r²SCAN run on Cu2Ni3Sn2 (C2/m), +1.5% biaxial strain in the (001) plane finished: distance from Sn to its farthest first-shell neighbor = 2.593 Å, out-of-plane strain normal to (001) = -1.478 %
rVV10 run on C4N5Te3 (P-1) finished: volume = 16.5 A^3/atom
HSE06 run on ordered In0.6Al0.4P0.6Sb0.4 (Imm2), +1% uniaxial strain along [100], other dimensions held finished: calculated band gap E_g = 1.07 eV
HSE06 run on Y5N (R-3m), -2.25% uniaxial strain along [1-100], other dimensions held finished: density of states within about 0.2 eV of the Fermi energy = 0.806 states/eV per atom, strain energy = 5.037 meV atom⁻¹, applied uniaxial stress (σ > 0 for tension) = -2.750 GPa
MACE-MPA-0 (machine-learned potential) run on Ga6O (R-3m) finished: ΔH_f = -0.41 eV per atom
PET-OMAD-S (machine-learned potential) run on Ti2NbMo5 (I4/mmm) finished: volume = 15.5 A^3/atom
rVV10 run on C10H12N2 (P21/c), at 1.5 GPa finished: volume = 7.8 A^3/atom [experiment: C10H12N2 (P21/c) at ambient pressure: volume = 9.28 Å³/atom (298 K, diffraction)]
r²SCAN run on Ta8Ru3Zn (P4/mmm) finished: volume = 16.5 A^3/atom
PBEsol run on BaAg2 (P6/mmm) finished: ΔH_f = -0.23 eV per atom
PET-OMAD-S (machine-learned potential) run on Cd3Sn2S3Te2 (R3m) finished: ΔH_f = -0.39 eV per atom
BLYP run on NbSi2O6 (P-31m), +0.75% uniaxial strain along [0001] finished: density of states within about 0.2 eV of the Fermi energy = 0.635 states/eV per atom
r²SCAN+SOC run on Au5Ag4Bi (P3m1), on the lattice of Au5In4Bi finished: density of states within about 0.2 eV of the Fermi energy = 0.330 states/eV per atom
r²SCAN run on zirconium triselenide, sheet, +2.4% biaxial strain in its plane finished: E_vac − E_CBM = 4.59 eV
HSE06+D3(BJ) run on TaSn3Se8 (P-3m1) finished: density of states within about 0.4 eV of the Fermi energy = 0.161 states/eV per atom
PBEsol run on KCuBi2O2Se2 (P-4m2) (remark: doubtful) finished: direction-averaged hole mass m_h (harmonic mean) = 0.763 m0
PBEsol+DMFT run on Ta3Co (Cmcm) finished: largest paramagnetic-state d-shell local moment at long times = 0.281 Bohr magnetons, maximum short-time (τ = 0) d-shell moment = 1.513 Bohr magnetons, quasiparticle mass enhancement = 1.191